Q: What does evGW0@r2SCAN give for a neutral O vacancy (site 2 of 4) in Cd2BiAsO6 (space group Cmc21) (40-atom cell)?
A: The theoretical widest gap near the Fermi level is 3.723 eV and the theoretical gap between filled and empty levels is 3.723 eV.

Q: What does GGA-PBEsol give for ruthenium substituting for magnesium in wolframite-type MgMoO4 (1 of 4 replaced)?
A: The theoretical widest gap near the Fermi level is 1.508 eV and the theoretical gap between filled and empty levels is 0.462 eV.
In the lab, undoped MgMoO4 (C2/m) shows a band gap of 4.97 eV (single crystal, optical absorption edge).

Task: estimate the HSE result for cadmium substituting for zinc in Zn4B6O13 (space group I-43m) (1 of 8 replaced).
Answer: theoretical widest gap near the Fermi level 5.192 eV and theoretical gap between filled and empty levels 5.192 eV
Experiment gives undoped Zn4B6O13 (I-43m) a band gap of 5.8 eV.

Q: What does HSE give for Al substituting for Zn in CdZnTe2 (space group R3m) (1 in 7)?
A: The theoretical widest gap near the Fermi level is 1.443 eV and the theoretical gap between filled and empty levels is 0.000 eV.

Task: estimate the DD-PBE0 result for a neutral fluorine vacancy defect (site 3 of 3) in TiGaF5 (space group C2/c) (28-atom simulation cell).
Answer: theoretical widest gap near the Fermi level 1.970 eV, theoretical gap between filled and empty levels 1.573 eV, net spin moment of the cell 1 μB and largest spin moment on one atom 0.604 μB

Task: estimate the mBEEF result for 2H-MoSe2 (space group P63/mmc).
Answer: theoretical widest gap near the Fermi level 1.118 eV and theoretical gap between filled and empty levels 1.118 eV
Measurements on it find a band gap of 1.1 eV (2H, indirect, bulk).

Q: What does LDA give for P substituting for C (next to 1 H) in ZnC4H2O4 (space group C2/c) (6.25% P) (remark: doubtful)?
A: The theoretical widest gap near the Fermi level is 1.567 eV.

Q: What does HSE give for Hg2Zn5Se7 (space group Imm2)?
A: The theoretical widest gap near the Fermi level is 1.392 eV and the theoretical gap between filled and empty levels is 1.392 eV.